Simulation summary

Crystal  Symmetry  System  expt.  Method  Remark  Result
MoTe2  P-6m2  2D sheet, 4 layers thick  MoTe2 (P63/mmc): electron affinity = 4.14 eV (film, 5.6 nm, UPS valence edge combined with the Tauc gap)  EV93  -  conduction band minimum below the vacuum level 3.37 eV
Mg2InSbO6  R3  -  -  MACE-MPA-0 (machine-learned potential)  -  incompressibility 156 GPa
Ga8P5Sb3  R3  -  -  optB86b-vdW  -  calculated occupied-unoccupied gap 0.000 eV
α-cristobalite GeO2  -  (101) slab, 4.1 Å thick  bulk GeO2 (rutile, P42/mnm): band gap = 4.68 eV (10 K, optical absorption)  r2SCAN  -  calculated band gap 4.35 eV
NaH3O2  Pbca  neutral V_Na defect, 48-atom simulation cell  -  rVV10  doubtful: differences from other cells or methods may come from unequal k-meshes, smearings or other settings  highest spin magnetic moment among all atomic sites 0.137 μB
InGaAl2Sb4  Amm2  Ge substituting for Ga (site 2 of 2), 1 in 4  -  PET-MAD-S 1.6 (machine-learned potential)  -  substitution energy E_sub 0.82 eV
Zr3RhPd2Al3  P-62m  (10-10) surface, 12.4 Å film  -  HSE06  doubtful: it includes the strain energy of another functional's geometry  specific surface energy 2.00 J/m^2
half-Heusler TaCoSn  -  -  -  PBEsol  without LO-TO splitting  ω_max(Γ) 263 cm-1
HfS2  I41/amd  P_S defect, 1/16 substitution  -  PBEsol  doubtful  total magnetization of the cell 0.225 μB; highest spin magnetic moment among all atomic sites 0.057 μB
Cs2NbSeCl5  I4mm  (100) slab, 14.6 Å thick  -  HSE12  -  IP 7.17 eV
Ba3Pd4Zn4  I-43m  (001) surface, 7.9 Å film  -  r2SCAN  -  WF 3.70 eV
CrPd5P  P4/mmm  C substituting for P, 1 in 4  -  PBEsol  -  lattice constant a 3.842 Å; lattice parameter c 6.712 Å; mean distance between the dopant and its 8 nearest neighbours 2.312 Å; ΔV_atom/V_atom -2.084 %
YRh2Sn  I4/mmm  -  -  HSE06  -  calculated band gap 0.00 eV
Ba2Ca2MnCoN4  Cm  -  -  WC  -  D(E) averaged from about 0.4 eV below to about 0.4 eV above EF 0.541 states/eV per atom; spin polarisation of the electronic states near the Fermi level 1.23 %; highest spin magnetic moment among all atomic sites 1.366 μB
In4GaPAs4  Cm  -  -  B1WC  -  calculated largest energy gap near the Fermi level 0.357 eV; calculated occupied-unoccupied gap 0.357 eV
Ag8PdZnAl2  Cm  near pair  -  r2SCAN  doubtful  binding energy Eb of the defect pair (negative for attraction) -0.047 eV